Simulation summary

r2SCAN run on orthorhombic gallium niobate (space group Pnc2, orthorhombic), (010) face, film thickness 9.3 Å finished: calculated energy gap = 3.55 eV
HSE06 run on KGdS2 (space group R-3m), (11-20) surface, 8.1 Å film finished: calculated energy gap = 3.21 eV; vs lab value: KGdS2 (R-3m): band gap 3.76 eV (doped, band edge in photoluminescence excitation)
r2SCAN run on monoclinic Cs₂AsTe₃ (space group P2₁/c, monoclinic), neutral arsenic vacancy (V_As), 24-atom supercell finished: mean radial shift ⟨Δr⟩ of the defect's first neighbours (negative if inward) = -0.312 angstrom, largest host-atom relaxation distance = 1.171 angstrom
PBEsol run on B19 TiAu martensite, (100) face, film thickness 18.4 Å finished: workfunction = 4.55 eV
r2SCAN run on HfCr3 (space group C2/m), Sc substituting for Hf (16-fold site), 1 in 9 finished: substitution energy E_sub = 0.74 eV
mBEEF run on tetragonal ordered Mg₀.₁₂₅Cd₀.₇₅Zn₀.₁₂₅Se (space group I4̄m2, tetragonal), arsenic atom occupying a selenium lattice site (As_Se) (next to 3 Cd and 1 Mg), 1 out of 16 (remark: doubtful) finished: total spin magnetic moment of the cell = 1 Bohr magnetons, maximum site-projected spin moment = 0.283 Bohr magnetons
PBEsol run on orthorhombic strontium molybdate (space group Cmcm, orthorhombic), (100) face, film thickness 11.4 Å finished: electron affinity = 3.54 eV
LDA run on triclinic In₄Al₃P₂As₅ (space group P1, triclinic), silicon atom occupying an arsenic lattice site (Si_As) (site 2 of 5), 1 out of 10 finished: calculated widest gap in the density of states around EF = 0.393 eV, calculated HOMO-LUMO energy gap ΔEHL = 0.000 eV